Calculated properties

According to HSE, a (100)-oriented surface of tetragonal BeHg₃Te₄ (space group I4̄2m, No. 121) (6.3 Å slab) has a calculated direct gap Eg,dir of 1.736 eV.
According to vdW-DF3-opt1, AlB2P2As (space group C2) has a calculated direct gap Eg,dir of 0.661 eV.
According to GGA-PBEsol, the (100) surface of Hg2ZnTe3 (space group I-4m2) (4.5 Å film) has a calculated direct gap Eg,dir of 1.407 eV.
According to PBE0@PBE, the (11-20) surface of Cd2HgS3 (space group P3m1) (8.3 Å film) has a calculated direct gap Eg,dir of 2.859 eV.
Measurements on bulk CaF2 (Fm-3m) find a smallest direct gap of 12.1 eV (far-UV reflectance). At the HSE level, the (311) surface of CaF2 (space group Fm-3m) (6.5 Å film) shows a calculated direct gap Eg,dir of 8.128 eV.
At the HISS+SOC level, MgHg3S3Se (space group R3m) shows a calculated direct gap Eg,dir of 0.700 eV.
According to HSE, the (010) surface of BaMgO2 (space group Pnma) (6.9 Å film) (remark: doubtful: the cells may differ in a second way, such as a distortion that only some of them made, so their differences needn't come from the stated change) has a calculated direct gap Eg,dir of 3.296 eV.
At the HSE03 level, tetragonal FrHgLiSe₂ (space group I4̄m2, No. 119) shows a calculated direct gap Eg,dir of 1.491 eV.
According to HSEsol, the (11-20) surface of BaIrAlO6 (space group P312) (5.1 Å film) has a calculated direct gap Eg,dir of 2.154 eV.
At the HSE level, the (11-20) surface of Pb2Cd2SnSe5 (space group R-3m) (6.3 Å film) shows a calculated direct gap Eg,dir of 0.250 eV.
At the HLE17 level, trigonal GeI₂La₂ (space group P3̄m1, No. 164) shows a calculated direct gap Eg,dir of 0.838 eV.
According to PBEsol+D3, a 2D form of monoclinic Ga₂InSeTe₂ (space group Cm, No. 8) (number of layers: 2) has a calculated direct gap Eg,dir of 1.268 eV.